Computed values

r²SCAN run on Rh2CoPtAl4 (R-3m, rhombohedral), +2% biaxial strain in the (0001) plane finished: density of states within about 0.2 eV of the Fermi level = 0.221 states/eV per atom, spin polarisation near the Fermi level = 33.70 %, largest spin moment on one atom = 1.382 μB
GAM run on L12 Mn3Ge (Pm-3m), +0.8% biaxial strain in the (111) plane finished: density of states within about 0.2 eV of the Fermi level = 1.173 states/eV per atom, mean Fermi velocity = 2.799 10⁵ m/s, spin polarisation near the Fermi level = -60.08 %, largest spin moment on one atom = 3.664 μB, energy relative to the unstrained cell = 0.223 meV/atom, mean in-plane stress, positive in tension = 1.234 GPa; vs experiment: unstrained Mn3Ge (Pm-3m): ordered moment 0.87 μB (powder, for Mn, saturation magnetisation per Mn)
OFR2 run on WPt7 (Fm-3m, cubic) (remark: doubtful) finished: density of states within about 0.2 eV of the Fermi level = 1.321 states/eV per atom
vdW-DF-cx run on Sc3RhCo2Ge3 (Amm2, orthorhombic) finished: density of states within about 0.2 eV of the Fermi level = 0.517 states/eV per atom